DFT results

Er7PtS5 (Cmcm), neutral S vacancy / r2SCAN (remark: 4f moments left out) / M_tot(with vacancy) − M_tot(pristine) 0.00 μB
Na2MgSi2O6 (Fdd2) / r2SCAN / mass density 2.60 g/cm3 / signed distance to the hull of all other phases (positive above) 9 meV/atom / E_coh 5.53 eV atom⁻¹
Bi4As2S3 (P-3m1) / r2SCAN (remark: or more) / heaviest principal electron mass 50 m0
Ti5CN4(10-110) surface (R-3m) / the study of adsorption in HSE06+D4 (starting from r2SCAN's structures) / E_ads(Cl) from HSE06+D4 -1.77 eV
Pt2PdSi(130) surface (Cmcm) / r2SCAN / E_vac − E_F 5.2 eV
tetragonal WSi2(110) surface / PBEsol / surface formation energy 2.6 J/m^2
Hg2Cd3SeS4(101) surface (I-4m2) / r2SCAN / surface formation energy 0.4 J/m^2
Zr2SnN (P63/mmc), (10-10) surface / r2SCAN (remark: on (10−10), with the saddle 0.24 eV below the gas) / energy barrier for dissociating gaseous H2O on the surface (r²SCAN) 0.00 eV
Pr2MnN3 (Immm) / r2SCAN+rVV10 / bulk modulus 161 GPa
Li2PbGeS4(110) surface (I-42m) / r2SCAN+rVV10 / surface formation energy 0.6 J/m^2
rock-salt NbC (Fm-3m), neutral vacancy on the C sublattice (VC) / r2SCAN with the RPA's correction / carbon vacancy energy E_vac with the random-phase approximation (RPA) correction 0.40 eV
PtSnSi (F-43m) / r2SCAN / G-modulus 19 GPa / Young's modulus E 53 GPa
ScW24Mo7 (Fm-3m) / r2SCAN / G-modulus 145 GPa / Young's modulus E 374 GPa
HfTi2O6 (P42/mnm), neutral O vacancy, O-rich / r2SCAN / energy of formation 5.4 eV
Ba9In4 (I4/m) / r2SCAN+rVV10 (remark: the magnetic order is undecided) / magnetization M 0.0 Bohr magnetons per atom
Pt4Cu3Si (I4/mmm), (001) surface / the study of adsorption in the RPA (on RPBE's orbitals and structures) / energy of on-top CO relative to the most favourable alternative site in the random-phase approximation -0.07 eV
Y10Sb3Te3 (P-62m) / r2SCAN+rVV10 / magnetization M 0.0 Bohr magnetons per atom
Mg3TeO6 (R-3) / r2SCAN+rVV10 / E_form -2.4 eV atom⁻¹
Mg2CdZn2S5 (I-4m2) / r2SCAN / mass density 3.43 g/cm3 / signed distance to the hull of all other phases (positive above) 26 meV/atom / E_coh 3.42 eV atom⁻¹
MgO (Pm-3m) / HSE06 / computed minimum direct band gap 5.43 eV; vs experiment: MgO (Fm-3m): band gap 7.7 eV (direct, optical)
Ba8Sr7Bi8ZnIn8O48 (P1) / B3LYP / average volume per atom 15 Å^3/atom
Ta6W (R-3), (10-10) surface / PBEsol / E_vac − E_F 4.6 eV
Y4Ag3In (R-3m), neutral Y vacancy / r2SCAN / M_tot(with vacancy) − M_tot(pristine) 0.00 μB
ZrVGe (I4/mmm) / r2SCAN+rVV10 / magnetization M 0.0 Bohr magnetons per atom
Sr4ZrO6 (R-3c) / HSE06 / computed minimum direct band gap 5.22 eV
alpha-La2W2O9, Zn interstitial (Zn_i) / the study of a defect (r2SCAN, against HSE06's band edges, with one trapped carrier's self-interaction removed) / E_f(defect) at E_F = (E_V + E_C)/2 for the most favorable chemical potentials -1.13 eV / interstitial formation energy at mid-gap (elemental reference) -1.13 eV
HfZrN2 (R-3m) / r2SCAN+rVV10 / magnetization M 0.0 Bohr magnetons per atom
Ba15YbO4F24 (Cm) / PBE0 / magnetization M 0.0 Bohr magnetons per atom
TiVO3(01-12) surface (R-3) / RPBE (remark: on (01−12), next to O, Ti and V) / dissociative adsorption barrier of gas-phase N2 (RPBE) 4.12 eV / RPBE activation energy for N2* dissociation 4.53 eV / RPBE energy of the N2 dissociation transition state relative to the gas-phase molecule and clean surface 4.122 eV / RPBE dissociative adsorption energy of N2 (adjacent fragments) 3.60 eV
SnGeSi2 (I-42d) / r2SCAN / E_form 0.1 eV atom⁻¹
La2Zr2O7 (Fd-3m) / r2SCAN+rVV10 / bulk modulus 173 GPa; vs experiment: bulk modulus 168 GPa (powder, synchrotron XRD in a diamond anvil cell)
Hg7PtIn32Se24 (P1) / HSE06 / computed band gap 0.0 eV